First-principles data

[PBEsol] PdCoOS in R3m, -1.2% uniaxial strain along [0001]: E(ε) − E(0) = 2.138 meV atom⁻¹, uniaxial stress (tension positive) = -4.732 GPa
[PBE+U] Li4Co3AlO8 in R-3m: magnetic moment = 0.00 μB per atom
[vdW-DF-C09] indium monoselenide (InSe), freestanding sheet, +4.8% biaxial strain in its plane: average electron effective mass = 0.17 m_0
[r2SCAN+D3(BJ)] ordered GaTe0.5Se0.5 in R3m, -3.6% biaxial strain in the (0001) plane, other dimensions held: wavenumber of the lowest-lying optical phonon at the Brillouin zone centre (negative if imaginary) = 56.61 cm⁻¹
[PET-MAD-S 1.6+D3(BJ) (machine-learned potential)] InSbSeTe2 in R3m: formation enthalpy = -0.35 eV/atom
[PET-OMAD-S (machine-learned potential)] Y5Ni2Bi in I4/mcm, +2.4% biaxial strain in the (001) plane, other dimensions held: E(ε) − E(0) = 11.05 meV atom⁻¹, average of the two in-plane principal stresses (tension taken as positive) = 2.873 GPa
[RPBE] La3Si2 in P4/mbm, at 3 GPa: computed bandgap energy = 0.00 eV
[PBEsol] cubic aluminum nitride in F-43m, +2% uniaxial strain along [001], other dimensions held: computed min. direct gap = 3.721 eV [experiment: AlN (F-43m): smallest direct gap 5.93 eV (film, spectroscopic ellipsometry)]
[r2SCAN] CuCo2Ni in Pmm2: mean density of states in a window of roughly ±0.2 eV centred on EF = 0.885 states/eV per atom, mean magnitude of the group velocity on the Fermi surface = 2.998 10⁵ m/s, near-EF spin polarization = -65.69 %, highest spin magnetic moment among all atomic sites = 1.957 μB
[PBE] In4P2AsSb in R3m, -0.8% biaxial strain in the (0001) plane: mean atomic volume = 29.3 Å³ per atom
[MACE-MPA-0 (machine-learned potential)] ordered Cd0.8Zn0.2O in I4/mmm: mean atomic volume = 13.0 Å³ per atom
[PBE] CoPt3GeSi3 in Pm, at 8 GPa: mean atomic volume = 14.1 Å³ per atom
[LAK] MoAg in Cmmm, +1% uniaxial strain along [001]: mean atomic volume = 17.5 Å³ per atom
[LDA] In2GaAlO6 in P-6m2, at 8 GPa: wavenumber of the lowest-lying optical phonon at the Brillouin zone centre (negative if imaginary) = 91.23 cm⁻¹
[PBEsol] InVC2 in R3m, +4.5% biaxial strain in the (11-20) plane, other dimensions held: E(ε) − E(0) = 50.62 meV atom⁻¹, average of the two in-plane principal stresses (tension taken as positive) = 12.36 GPa
[GFN1-xTB (tight binding)] NbMo2ReS8, freestanding sheet, +1% biaxial strain in its plane: average electron effective mass = 0.77 m_0